DFT results

[DFT (LDA)] In3Al3As2Sb4 in P3m1, neutral Al vacancy (site 2 of 3), 48-atom cell, from the pure elements (remark: doubtful: it includes the strain energy of another functional's geometry): formation energy E_f = 2.9 eV
[DFT-PBEsol] rhombohedral ZnSiN2 (zinc silicon nitride) in R-3m, No. 166 (remark: doubtful): formation energy from the elements = -0.5 eV per atom
[DFT (LDA)] monoclinic ScInGa3AlN6 in Cm, No. 8 (remark: doubtful): hole effective mass m_h* harmonically averaged over directions = 1.264 m₀
[PBE+D3(BJ)] β-V2O5 in P21/m, sheet, 2 layers: cleavage energy E_cl = 0.4 J m⁻²
[PW91] monoclinic SnGe2SeTe2(010) surface in Cm, No. 8, thickness t = 8.3 Å: valence band maximum below the vacuum level = 4.7 eV
[WC] tetragonal AgCuZn2(110) surface in P4/mmm, No. 123, thickness t = 4.3 Å (remark: doubtful): density of electronic states g(E) within roughly 0.2 eV on either side of the Fermi level = 0.337 states/eV per atom
[DFT-PBE] cubic CsO4Cl(001) surface in F-43m, No. 216, thickness t = 12.1 Å: valence band maximum below the vacuum level = 7.0 eV
[PBE+D4] InSbTe3 in R3m, sheet, 1 layer (remark: doubtful: it includes the strain energy of another functional's geometry): formation energy from the elements = -0.1 eV per atom
[revPBE+D3(BJ)] sphalerite-type cadmium selenide: cell volume per atom = 28 Å³/atom; vs measured: CdSe (P63mc): volume = 28.05 Å³/atom (diffraction)
[DFT-PBE] orthorhombic W2GeSi3 in Amm2, No. 38, neutral missing W atom (VW) (next to 2 Ge and 8 Si), 36-atom supercell: density of electronic states g(E) within roughly 0.4 eV on either side of the Fermi level = 0.150 states/eV per atom
[DFT (r2SCAN)] rhombohedral KPt2S3 in R-3m, No. 166, substitutional Se on the S site (SeS), 1 out of 12: substitutional energy = 0.2 eV
[DFT-PBEsol] triclinic HgZnSnSeS3 in P1, No. 1: ρ = 5.415 g cm⁻³, mean nearest-neighbour (NN) spacing = 2.388 Å, unit cell dimension a = 5.632 Å, lattice parameter b = 5.668 Å, c lattice constant = 6.631 Å, average distance between S and its 3 nearest neighbours = 2.435 Å
[r2SCAN+D3(BJ)] InGaAs2 in P3m1, (11-20) surface, 4.2 Å film (remark: doubtful: it includes the strain energy of another functional's geometry): surface energy σ = 0.5 J m⁻²
[DFT-PBE] rhombohedral PdGa2Al2Ge in R3m, No. 160, neutral Ge antisite on the Pd site (GePd), 24-site supercell, all Δμ = 0 relative to the elemental phases (remark: doubtful: it includes the strain energy of another functional's geometry): formation energy E_f = 2.4 eV
[DFT (r2SCAN)] monoclinic Ta2TiVSe8 in C2/m, No. 12: density of electronic states g(E) within roughly 0.4 eV on either side of the Fermi level = 0.402 states/eV per atom, spin polarisation of the electronic states near the Fermi level = 52.37 %, maximum spin magnetic moment on a single atom = 1.924 Bohr magnetons
[DFT-PBEsol] PtFe3, (111) surface slab, around 8 angstroms thick, outermost platinum swapped out for nickel: mean nearest-neighbour (NN) spacing = 2.511 Å, separation of the outermost nuclei along the surface normal = 6.206 Å, nearest-neighbor distance between a substituted site and the rest of the film = 2.481 Å